Formula  Symmetry  Case  Functional  Remark  Result  experiment
trigonal TiSiC2  No. 156  +0.8% (0001) biaxial strain  PBEsol  -  energy relative to the unstrained cell 1.454 meV/atom; mean in-plane stress, positive in tension 2.734 GPa  -
trigonal ordered Mg0.5Zn0.5Se  No. 156  -0.8% (0001) biaxial strain  HSE06@PBE  -  theoretical band gap 2.67 eV  -
TaNbWC3  P-62m  -  PET-OMat-S (machine-learned potential)  -  formation energy -0.05 eV per atom  -
rhombohedral PbMg3Se2Te2  No. 160  -  PET-MAD-S 1.6 (machine-learned potential)  -  volume 25.5 Å³ per atom  -
SiC  P-6m2  -1% uniaxial strain along [1-100]  r²SCAN+rVV10  -  mean electron effective mass 0.42 electron masses  unstrained SiC (phase not stated): electron mass = 0.6 m_e (mean value)
RuCo5Cu  P-6m2  -  SevenNet-l3i5 (machine-learned potential)  -  formation energy 0.06 eV per atom  -
trigonal Cs3Sb2Br9  No. 164  under uniaxial strain of +1% in the [1-100] direction  MACE-MPA-0+D3(BJ) (machine-learned potential)  without LO-TO splitting  highest zone-center phonon frequency 213 cm⁻¹  unstrained Cs3Sb2Br9 (trigonal layered halide perovskite, P-3m1): highest zone-centre phonon = 210.9 cm⁻¹ (powder, Raman scattering)
zinc-blende GeC  F-43m  -1% biaxial strain in the (001) plane  GFN1-xTB (tight binding)  -  volume 12.3 Å³ per atom  -
hexagonal NaSnP  No. 186  -  PBE  -  lowest optical phonon at the zone centre (negative if imaginary) 32.47 cm⁻¹  -
orthorhombic Y3NiC4  No. 71  -  PBE  -  volume 13.6 Å³ per atom  -
tetragonal ordered Si0.5Ge0.5O2  No. 109  under uniaxial strain of +1% in the [001] direction  PET-MAD-S 1.6 (machine-learned potential)  -  lowest optical phonon at the zone centre (negative if imaginary) 206.4 cm⁻¹  -
trigonal InGa3Se3S  No. 156  at 4 GPa  GW (G0W0@PBE)  -  theoretical smallest direct gap 1.619 eV  -
orthorhombic ordered W0.25Mo0.75Se2  No. 44  +0.8% (010) biaxial strain  PBE+D3(BJ)  -  hole mass (harmonic mean over directions) 0.851 m_e; energy relative to the unstrained cell 1.608 meV/atom; mean in-plane stress, positive in tension 1.735 GPa  -
rhombohedral CdPO3  No. 146  under uniaxial strain of +1.2% in the [0001] direction  PBE0@PBE  -  theoretical smallest direct gap 3.307 eV  -
monoclinic Hf3Nb3C5  No. 8  -1% (100) biaxial strain  PBE  -  lattice constant a 5.627 Å; lattice constant b 9.553 Å; lattice constant c 5.537 Å; density 10.33 g/cm³; mean distance to the nearest neighbour 2.159 Å; shortest distance from Nb to its first shell of neighbours 2.104 Å  -
hexagonal FeNbAs2Cl2  No. 187  spin polarization neglected  PBE  -  density of states within about 0.4 eV of the Fermi level 0.555 states/eV per atom  -